First-principles data

According to DFT (LDA), Pd2Si [Fm-3m] has a calculated band gap of 0.00 eV. As measured, Pd2Si (P-62m) has a band gap of 0 eV (a metal, no gap).

According to SevenNet-l3i5 (machine-learned potential), cubic ordered Al0.25In0.75N [#221] has a bulk modulus of 187 GPa.

At the HSE06@PBE level, an ultrathin sheet of As2Se3 (lattice parameters set to As2S3 values) shows an electron affinity of 3.49 eV.

At the MS2 level, trigonal ordered Sn1.5Si1.5C [#156] (lattice parameters set to Ge3Si3C2 values) shows a density of states within about 0.2 eV of the Fermi level of 0.399 states/eV per atom.

At the DFT-PBE level, trigonal CdZn2Sb2 [#164] shows a volume of 24.9 Å³ per atom.

According to r2SCAN+rVV10, tetragonal MgSnO2 [#129] has an energy of formation of -1.98 eV per atom.

According to DFT-PBE, CaZn2P2 [P-3m1] has a lowest optical phonon at the zone centre (negative if imaginary) of 59.79 cm⁻¹.

According to DFT-PBE, rhombohedral Nb2CN [#166] has a density of states within about 0.2 eV of the Fermi level of 0.314 states/eV per atom and a mean Fermi velocity of 7.391 10⁵ m/s.

According to DFT-PBE, cubic Ru2FeBi [#225] (remark: doubtful) has an energy of formation of 0.40 eV per atom.

According to DFT-PBEsol, orthorhombic TiSiO4 [#65] has a lattice constant a of 6.239 Å, a lattice constant b of 6.294 Å, a lattice constant c of 2.786 Å, a density of 4.249 g/cm³, a mean distance to the nearest neighbour of 1.826 Å and a shortest distance from O to its first shell of neighbours of 1.808 Å.

According to DFT-PBEsol, beta-Si3N4 [#176] (-1% [0001] uniaxial strain) has a mean transverse strain of 0.187 %.

At the vdW-DF-C09 level, tetragonal Mn2Pt3Ni3 [#99] shows a density of states within about 0.2 eV of the Fermi level of 1.022 states/eV per atom, a spin polarisation near the Fermi level of 17.15 % and a largest spin moment on one atom of 3.536 μB.

According to DFT (r2SCAN), tetragonal Ba2SnTiO6 [#99] ([001]–[100] shear strain: +1.5%) has a mean distance to the nearest neighbour of 2.139 Å, a shortest distance from Ti to its first shell of neighbours of 1.827 Å and a longest distance from Ti to its first shell of neighbours of 1.985 Å.

According to rSCAN, L12 Fe3Ga (ferromagnetic) has a density of states within about 0.4 eV of the Fermi level of 0.444 states/eV per atom, a spin polarisation near the Fermi level of -44.62 % and a largest spin moment on one atom of 2.540 μB. In experiments on Fe3Ga (Fm-3m), the ordered moment is 2.5 μB (for Fe).

According to MACE-MPA-0 (machine-learned potential), trigonal Hf3V3Al6C10 [#164] (ε_biax = -2.25% in the (0001) plane, all other strains zero) has an energy relative to the unstrained cell of 23.37 meV/atom and a mean in-plane stress, positive in tension of -15.62 GPa.

At the DFT-PBE level, tetragonal TiO2 [#136] (lattice parameters set to SnO2 values) shows an elastic constant C33 of 195.3 GPa, an elastic constant C44 of 64.15 GPa, a Poisson's ratio (Hill average) of 0.161, a longitudinal speed of sound in a polycrystal of 6.181 km/s, a transverse speed of sound in a polycrystal of 3.929 km/s and an elastic Debye temperature of 549.4 K. In the lab, unstrained TiO2 (P42/mnm) shows a C33 of 480 GPa and a C44 of 124 GPa. In the lab, unstrained TiO2 (rutile, P42/mnm) shows a Poisson's ratio of 0.27, a longitudinal speed of sound of 9.26 km/s (polycrystal, Hill average from single-crystal data), a transverse speed of sound of 5.14 km/s (polycrystal) and a Debye temperature of 760 K.

According to DFT (r2SCAN), an ultrathin sheet of NbS2 (biaxial strain ε∥ = +2%) has a calculated band gap of 0.00 eV.

According to DFT (r2SCAN), an ultrathin sheet of ordered GaSe0.25S0.75 (uniaxially strained in-plane by +0.8%, normal to a shortest lattice vector) (remark: doubtful) has an ionization potential of 6.34 eV.

At the DFT-PBEsol level, tetragonal ordered CdS0.4Se0.4Te0.2 [#119] shows an energy of formation of -0.53 eV per atom.

At the DFT-PBEsol level, a sheet of GaSe shows an electron affinity of 3.78 eV.

At the optB86b-vdW level, AlB3As4 [Amm2] shows a calculated band gap of 0.47 eV.

According to HSE06@PBE, monoclinic Mg3Zn3SSe5 [#8] (biaxial ε∥ = +0.75%, (001) plane) has a calculated band gap of 2.63 eV.

At the DFT-PBE level, rhombohedral LiBSe2 [#160] shows an energy of formation of -0.30 eV per atom.

According to DFT-PBEsol, an ultrathin sheet of AlBP2 has a mean in-plane Young's modulus of the sheet of 82.25 N/m.